## GePtSi2Zr2, thin (100)-oriented layer, about 8 Å thick (on the ordered crystal's own axes), with Ti for the outermost Ge
HSE06 results
calculated band gap: 0.00 eV

## AsMoNi (space group P-62m)
LDA results
calculated band gap: 0.00 eV

## Cl2F2Fr2Hg (space group I4/mmm)
HSE06 results
calculated band gap: 3.72 eV

## Al2O6PbTi (space group C2/c), (001) surface plane, 5.5 Å film
HSEsol+SOC results
calculated band gap: 4.36 eV

## Ge3Ru4V (space group I4/mmm)
r2SCAN+D3(BJ)-ATM results
calculated band gap: 0.00 eV

## Cd2Pb2S5Sn (space group Cm)
LC-ωPBE results
calculated band gap: 5.25 eV

## Ge3O8Zn2, thin (100)-oriented layer, about 10 Å thick (on the ordered crystal's own axes), with Mg for the outermost Zn
PBEsol results
calculated band gap: 2.68 eV

## Sc6Ga2N (space group Fm-3m), (111) surface, 10.0 Å film
HSE06 results
calculated band gap: 0.00 eV

## Au2Cu3Al2 (space group C2/m), (001) surface, 6.3 Å film
HSE06 results
calculated band gap: 0.00 eV

## Cd5S2Se3 (space group I-4m2), (100) surface, 8.5 Å film
PBEsol results
calculated band gap: 1.41 eV

## Al3CuNiPdZr3 (space group P-6)
rVV10 results
calculated band gap: 0.00 eV

## MgRhRuZr (space group F-43m), (110) surface plane, 4.5 Å film
HSE06 results
calculated band gap: 0.00 eV

## Sr2ZnGeN (space group P21/m)
OFR2 results
calculated band gap: 0.00 eV

## anatase-type NOTa
r2SCAN+rVV10 results
calculated band gap: 1.92 eV
experiment: NOTa (P21/c): band gap = 2.37 eV (powder, optical)

## InPt2Sc3 (space group P4/mmm)
HISS results
calculated band gap: 0.00 eV

## AuCaGeY (space group F-43m), (110) surface plane, 10.1 Å film
LDA results
calculated band gap: 0.00 eV

## La3Pd (space group Pnma), (100) surface, 7.2 Å film
HISS results
calculated band gap: 0.00 eV

## CdZnO2 (space group Cmc21), (110) surface, 9.1 Å film
r2SCAN results
remark: doubtful: the cells may differ in a second way, such as a distortion that only some of them made, so their differences needn't come from the stated change
calculated band gap: 0.80 eV

## Br6CaCsSb (space group P312)
SCAN+rVV10 results
calculated band gap: 3.33 eV

## Nb4W5 (space group I4/mmm)
HSE06 results
calculated band gap: 0.00 eV

## Ru3CoNi2 (space group Cm), (010) surface, 6.5 Å film
PBEsol results
calculated band gap: 0.00 eV

## As4Be4GeP2Sb2Si3 (space group P1)
r2SCAN results
calculated band gap: 0.27 eV

## Ti4CN2 (space group P1)
HISS results
calculated band gap: 0.00 eV

## Ta2W3 (space group P4/mmm)
HSE12 results
calculated band gap: 0.00 eV